Computed values

* Al12Gd12O35 in P1: DFT (r2SCAN) bulk modulus B0 196 GPa
* Ca7Ge9O24 in P1, neutral Ge vacancy, Ge-rich regime: DFT (r2SCAN) defect formation enthalpy ΔHf -0.21 eV
* LaAgOS (lanthanum silver oxysulfide) in P4/nmm: r2SCAN+rVV10 total magnetic moment per atom 0.00 μB/atom
* Ge5Mn6Pd7 in Imm2: DFT (r2SCAN) modulus of rigidity 39 GPa, Young's modulus 105 GPa
* AlTaO4 (aluminum orthotantalate) in P2/c: a fit to the RPA's screening (on r2SCAN's bands) inverse screening length μ 1.47 Å⁻¹
* Bi3F11In2O2 in Pnma: r2SCAN+rVV10 modulus of rigidity 34 GPa, Young's modulus 90 GPa
* LaVO3 in Pnma, neutral O vacancy: r2SCAN+U net magnetic moment of the vacancy supercell relative to the pristine supercell 0.00 μ_B
* RuTe4Zr in P2_1/m: DFT (r2SCAN) formation energy per atom -0.60 eV atom⁻¹
* Li2MgSiTe4 in I-42m: r2SCAN+rVV10 mean atomic volume 29.9 Å³/atom
* BaO4SiSr(001) surface in Pnma: DFT (r2SCAN) surface energy 0.79 J/m²
* Al2BeO6Si in Cmcm: DFT (r2SCAN) bulk modulus B0 218 GPa
* Al3ZnZr12 in Im-3m: DFT (r2SCAN) modulus of rigidity 56 GPa, Young's modulus 142 GPa
* Bi16Cu4Li6Mg5Ni14 in R-3m: r2SCAN+rVV10 formation energy per atom -0.14 eV atom⁻¹
* Al6Cu6Hf(010) surface in Immm: DFT (r2SCAN) (remark: on the Al side of (010), with the saddle 0.08 eV below the gas) r2SCAN E_act for surface dissociation of NH3 (gas-phase initial state) 0.00 eV
* C3Hf2Ta2 in C2/m: DFT-PBEsol theoretical density 13.73 g/cm3, decomposition energy (negative if stable) 14 meV atom⁻¹, density of states at the Fermi energy 0.29 per eV per atom
* BiO6SbSi(20-21) surface in P312: DFT (r2SCAN) surface energy 0.98 J/m²
* Ag12Ge5Hg6PdS24 in P1: r2SCANh mean atomic volume 22.9 Å³/atom
* PbInI3 in R-3: HSE06+D3 formation energy per atom -0.53 eV atom⁻¹
* Ba2RhHO2 in Immm, (001) surface: DFT (r2SCAN) electron work function 1.87 eV
* SnS2 (stannic sulfide) in P-3: hybrid DFT (HSE06) computed electronic band gap 2.39 eV [measured: SnS2 (2H polytype, hexagonal layered, P-3m1): band gap 2.48 eV (single crystal, 0 K, FTIR optical absorption)]
* VCo2Bi in I4/mmm: DFT (r2SCAN) theoretical density 8.62 g/cm3, decomposition energy (negative if stable) 252 meV atom⁻¹, atomisation energy per atom 3.93 eV atom⁻¹, density of states at the Fermi energy 0.63 per eV per atom
* LaORbSb2Zn2 in P4/nmm: r2SCAN+rVV10 theoretical density 5.96 g/cm3, decomposition energy (negative if stable) 55 meV atom⁻¹, atomisation energy per atom 3.69 eV atom⁻¹, density of states at the Fermi energy 0.06 per eV per atom
* Gd2MgNiO6 in P2_1/c: DFT (r2SCAN) formation energy per atom -2.79 eV atom⁻¹
* Be17Cu6Ga(0001) surface in R3m, slab: large: DFT (r2SCAN) r²SCAN adsorption energy of Cl -1.85 eV, r2SCAN-calculated adsorption energy E_ads for OH -2.16 eV, atomic chlorine adsorption energy minus OH adsorption energy from the r²SCAN meta-GGA 0.31 eV
* Al(TeO3)(OH) in P21/m: r2SCAN+D4 modulus of rigidity 46 GPa, Young's modulus 108 GPa
* IrCu3 in I4132, (111) surface, slab: large: DFT (r2SCAN) r2SCAN-calculated adsorption energy E_ads for H2O -0.48 eV, r2SCAN-calculated adsorption energy E_ads for NH3 -0.97 eV, adsorption energy of H2O relative to that of NH3 at the r²SCAN level 0.50 eV
* Dy2O3 (dysprosium(III) oxide) in P3m1: DFT (r2SCAN) mean atomic volume 13.5 Å³/atom [measured: Dy2O3 (Ia-3): volume 15.01 Å³/atom (diffraction)]
* C3MoTi2 in P6_3/mmc: DFT (r2SCAN) modulus of rigidity 216 GPa, Young's modulus 521 GPa
* AsCs8Mo3O16(100) surface in P-1: DFT (r2SCAN) adsorption energy of intact CH4 (r²SCAN) -0.11 eV
* AgCoTe4 in P2_1/c: r2SCAN+rVV10 bulk modulus B0 60 GPa
* RbZnAlF6 in Imma: r2SCAN+rVV10 total magnetic moment per atom 0.00 μB/atom
* ScGe2 (scandium digermanide) in Cmcm: DFT-PBEsol total magnetic moment per atom 0.00 μB/atom